Calculated properties

Within HSE06, IrCu3 [P-6m2] is found to have a calculated band gap E$_g$ of 0.00 eV. When CaZnOS (P63mc) is measured, the band gap is 3.7 eV (hexagonal). CaZnOS [P6$_3$mc] was studied in SCAN0, where its calculated band gap E$_g$ equals 5.07 eV. ZnCd$_4$S$_2$Te$_3$ [R3m] was studied in PBEsol (remark: doubtful: the gap is so narrow that the bands may be crossed or inverted), where its calculated band gap E$_g$ equals 0.05 eV. SnPtS$_2$Se$_2$ [C2/m] (+1.6% uniaxial strain along [001]) was studied in LDA, where its calculated band gap E$_g$ equals 0.18 eV. Experimentally, CuInS2 (I-42d) at ambient pressure has a band gap of 1.53 eV (bulk). chalcopyrite CuInS$_2$ [I$\bar{4}$2d] (at 1.5 GPa) was studied in vdW-DF, where its calculated band gap E$_g$ equals 0.45 eV. BaGa2Se2Te2 [Cccm] was studied in TASK, where its calculated band gap E$_g$ equals 1.97 eV. Y$_2$ZnIn [P4/mmm] was studied in SOGGA, where its calculated band gap E$_g$ equals 0.00 eV. Within r2SCAN+rVV10, V5Ni [P2/m] (+1% biaxial strain in the (001) plane) is found to have a calculated band gap E$_g$ of 0.00 eV. Experimentally, CuGaTe2 (I-42d) has a band gap of 1.23 eV (chalcopyrite). Within HSE12s, chalcopyrite CuGaTe$_2$ is found to have a calculated band gap E$_g$ of 1.52 eV. Within PBEsol, EuLa$_2$Ga$_3$ [P4/mmm] is found to have a calculated band gap E$_g$ of 0.00 eV. In experiments on unstrained W (Im-3m), the band gap is 0 eV (a metal, no gap). Within HSE06, W [Im$\bar{3}$m] (+1% uniaxial strain along [111]) is found to have a calculated band gap E$_g$ of 0.00 eV. Within PBEsol, ScRhNiLi [F-43m] (on the lattice of ScRhNiZn) is found to have a calculated band gap E$_g$ of 0.00 eV.